Calculated properties

LuRhF6 (R-3) by B3LYP+SOC -> volume 17 Å³ per atom
HgCd2SeTe2 (Cm) by PET-MAD-S 1.6 (machine-learned potential) (remark: without LO-TO splitting) -> maximum zone-center phonon frequency (no LO-TO splitting) 169 cm⁻¹
lanthanum arsenate (I4_1/amd), cell parameters taken from LaVO4 by HSE06 -> calculated smallest valence-to-conduction band gap at the same k-point 6.067 eV
PtNb2 (I4/mcm), under 12 GPa pressure by WC -> density of states within about 0.2 eV of the Fermi energy 0.949 states/eV per atom
RuPtTi2Si2 (Pmn2_1) by WC (remark: doubtful: it includes the strain energy of another functional's geometry) -> heat of formation -0.9 eV atom⁻¹
In2SnS5 (P1) by r2SCAN -> heat of formation -0.6 eV atom⁻¹
SiCO2Cl (C2/m) by r²SCAN+rVV10 -> heat of formation -1.1 eV atom⁻¹
VTa3Nb2 (R-3m) by SevenNet-0 (machine-learned potential) -> bulk modulus B0 156 GPa
SnCdSeO6 (P312) by B1WC -> calculated band gap Eg 2.6 eV
Al3NiPtRh (P3m1), (0001) biaxial strain, ε = -1.5% by MACE-MPA-0 (machine-learned potential) -> strain energy Es 6.240 meV per atom, average of the two in-plane principal stresses (tension taken as positive) -5.007 GPa
VLi5O5 (C2/m) by vdW-DF2 -> heat of formation -2.5 eV atom⁻¹
Cu2MoTiGe4 (P4mm) by PET-OMat-S (machine-learned potential) -> volume 15 Å³ per atom
CaO (P42/mnm) by HSE06 -> volume 18 Å³ per atom [measured: CaO (Fm-3m): volume = 13.94 Å³/atom (298 K, diffraction)]
AuBaO2 (C2/m) by HSE06 -> volume 23 Å³ per atom
Au3Pt (Pmm2) by HSE12s -> volume 17 Å³ per atom
ZrHf2Se5Te (Cm) by r²SCAN+D3(BJ) -> volume 26 Å³ per atom